Computed values

Ca2La2Ir (space group P4/mmm) | r2SCAN meta-GGA | unscreened plasma frequency 2.73 eV | r.m.s. Fermi speed 3.74 ×10⁵ m/s | ρ_0 × λ 26.9 ×10⁻¹⁶ Ω m² | plasma frequency along the direction where it is lowest 2.49 eV | ħω_p (max) 2.85 eV | electrical resistivity times electron mean free path (ρ·λ) for transport along the best axis 25.4 ×10⁻¹⁶ Ω m²
Al (aluminum) (space group P-62m) | r2SCAN meta-GGA | unscreened plasma frequency 9.90 eV | r.m.s. Fermi speed 12.1 ×10⁵ m/s | ρ_0 × λ 6.51 ×10⁻¹⁶ Ω m² | plasma frequency along the direction where it is lowest 9.43 eV | ħω_p (max) 10.12 eV | electrical resistivity times electron mean free path (ρ·λ) for transport along the best axis 6.37 ×10⁻¹⁶ Ω m² [measured: Al (Fm-3m): plasma energy 15.2 eV (from fit of measured dielectric function to free-electron model, optical), product of resistivity and mean free path 7.6 10⁻¹⁶ Ω m² (single crystal, by Fuchs' model, residual resistivity against thickness)]
ZrPd8In2 (space group C2/m) | r2SCAN meta-GGA | unscreened plasma frequency 3.54 eV | r.m.s. Fermi speed 4.13 ×10⁵ m/s | ρ_0 × λ 17.9 ×10⁻¹⁶ Ω m² | plasma frequency along the direction where it is lowest 3.22 eV | ħω_p (max) 3.76 eV | electrical resistivity times electron mean free path (ρ·λ) for transport along the best axis 15.8 ×10⁻¹⁶ Ω m²
Sr2Ag5Zn4 (space group Fmmm) | r2SCAN meta-GGA | unscreened plasma frequency 4.64 eV | r.m.s. Fermi speed 6.72 ×10⁵ m/s | ρ_0 × λ 17.1 ×10⁻¹⁶ Ω m² | plasma frequency along the direction where it is lowest 4.22 eV | ħω_p (max) 5.12 eV | electrical resistivity times electron mean free path (ρ·λ) for transport along the best axis 13.9 ×10⁻¹⁶ Ω m²
Ca2Pt2In3Ge (space group Cm) | r2SCAN meta-GGA | unscreened plasma frequency 4.44 eV | r.m.s. Fermi speed 7.03 ×10⁵ m/s | ρ_0 × λ 18.4 ×10⁻¹⁶ Ω m² | plasma frequency along the direction where it is lowest 3.94 eV | ħω_p (max) 5.09 eV | electrical resistivity times electron mean free path (ρ·λ) for transport along the best axis 14.2 ×10⁻¹⁶ Ω m²
CaMgAu2 (space group R-3m) | r2SCAN meta-GGA | unscreened plasma frequency 6.29 eV | r.m.s. Fermi speed 8.88 ×10⁵ m/s | ρ_0 × λ 11.7 ×10⁻¹⁶ Ω m² | plasma frequency along the direction where it is lowest 4.75 eV | ħω_p (max) 6.93 eV | electrical resistivity times electron mean free path (ρ·λ) for transport along the best axis 9.97 ×10⁻¹⁶ Ω m²
LaMg2AuGe (space group I4mm) | r2SCAN meta-GGA | unscreened plasma frequency 3.38 eV | r.m.s. Fermi speed 5.80 ×10⁵ m/s | ρ_0 × λ 25.9 ×10⁻¹⁶ Ω m² | plasma frequency along the direction where it is lowest 1.62 eV | ħω_p (max) 3.98 eV | electrical resistivity times electron mean free path (ρ·λ) for transport along the best axis 19.0 ×10⁻¹⁶ Ω m²
Hf (hafnium) (space group R-3m) | r2SCAN meta-GGA | unscreened plasma frequency 4.30 eV | r.m.s. Fermi speed 4.26 ×10⁵ m/s | ρ_0 × λ 12.0 ×10⁻¹⁶ Ω m² | plasma frequency along the direction where it is lowest 3.87 eV | ħω_p (max) 4.50 eV | electrical resistivity times electron mean free path (ρ·λ) for transport along the best axis 11.3 ×10⁻¹⁶ Ω m²
Mg4Zn3Ga4 (space group P2/m) | r2SCAN meta-GGA | unscreened plasma frequency 7.36 eV | r.m.s. Fermi speed 11.2 ×10⁵ m/s | ρ_0 × λ 10.8 ×10⁻¹⁶ Ω m² | plasma frequency along the direction where it is lowest 5.68 eV | ħω_p (max) 9.25 eV | electrical resistivity times electron mean free path (ρ·λ) for transport along the best axis 7.80 ×10⁻¹⁶ Ω m²
MnCu4Zn7 (space group P-1) | r2SCAN meta-GGA | unscreened plasma frequency 4.39 eV | r.m.s. Fermi speed 6.09 ×10⁵ m/s | ρ_0 × λ 16.8 ×10⁻¹⁶ Ω m² | plasma frequency along the direction where it is lowest 3.88 eV | ħω_p (max) 4.79 eV | electrical resistivity times electron mean free path (ρ·λ) for transport along the best axis 14.9 ×10⁻¹⁶ Ω m²
SrCa2Mg3 (space group P4/mmm) | r2SCAN meta-GGA | unscreened plasma frequency 5.13 eV | r.m.s. Fermi speed 6.41 ×10⁵ m/s | ρ_0 × λ 12.9 ×10⁻¹⁶ Ω m² | plasma frequency along the direction where it is lowest 4.98 eV | ħω_p (max) 5.21 eV | electrical resistivity times electron mean free path (ρ·λ) for transport along the best axis 12.5 ×10⁻¹⁶ Ω m²
Na3Np2HfS6 (space group C2/m) | r2SCAN meta-GGA | unscreened plasma frequency 1.62 eV | r.m.s. Fermi speed 2.69 ×10⁵ m/s | ρ_0 × λ 54.8 ×10⁻¹⁶ Ω m² | plasma frequency along the direction where it is lowest 0.97 eV | ħω_p (max) 1.97 eV | electrical resistivity times electron mean free path (ρ·λ) for transport along the best axis 37.3 ×10⁻¹⁶ Ω m²